DFT results

With MACE-MPA-0 (machine-learned potential), we obtain for NiFeB (Amm2, orthorhombic) (ε_[001] = +0.5%, uniaxial) a V/N of 9.0 Å3/atom. Calculations on ZrRbCsF₆ (P-3m1, trigonal) (ordered, space group P-3m1, 100% unlike pairs) with DFT-PBEsol yield a V/N of 18.3 Å3/atom. Calculations on GaAuPAs (Pm, monoclinic) with DFT-PBE yield a V/N of 22.5 Å3/atom. With r²SCAN+rVV10, we obtain for GaBAsSb (R3m, rhombohedral) a V/N of 19.7 Å3/atom. Calculations on Si₅Ge₇ (Cm, monoclinic) (under 2 GPa) with PET-OMAD-S (machine-learned potential) yield a V/N of 21.0 Å3/atom. Calculations on Al₂InScN₄ (I-4, tetragonal) with DFT-PBEsol yield a V/N of 12.4 Å3/atom. With MACE-MPA-0 (machine-learned potential), we obtain for Hf₄CO₃ (Pmmm, orthorhombic) a V/N of 12.0 Å3/atom. With DFT-PBE, we obtain for PtPdS₂ (Pmmm, orthorhombic) (ordered, space group Pmmm, 33% unlike pairs) a V/N of 19.2 Å3/atom. Calculations on NbBiCa₂O₆ (P4/mmm, tetragonal) with DFT-PBE yield a V/N of 15.4 Å3/atom. Calculations on PbGeO₃ (lead metagermanate) (Pm-3m, cubic) with SevenNet-0+D3(BJ) (machine-learned potential) yield a V/N of 11.6 Å3/atom. Experimentally, PbGeO3 (R-3) has a volume of 17.08 Å³/atom (293 K, diffraction). With DFT-PBE, we obtain for Zr₂HfSiO₈ (I-4, tetragonal) (under 20 GPa) a V/N of 10.0 Å3/atom. Calculations on PbCaF₄ (P4/nmm, tetragonal) with r²SCAN+D3(BJ) yield a V/N of 15.1 Å3/atom. With DFT-PBEsol, we obtain for Mg3ZnSe4 (R-3m) a V/N of 19.8 Å3/atom. Calculations on Mo₆WC₇ (P-6m2, hexagonal) (under 4 GPa) with DFT-PBEsol yield a V/N of 10.1 Å3/atom. Calculations on Ga₂Cs₂Br₃Cl₃ (Fmm2, orthorhombic) with DFT (LDA) yield a V/N of 28.6 Å3/atom. With DFT-PBEsol, we obtain for ordered Ga₀.₅Al₀.₅As (P3m1, trigonal) a V/N of 22.8 Å3/atom.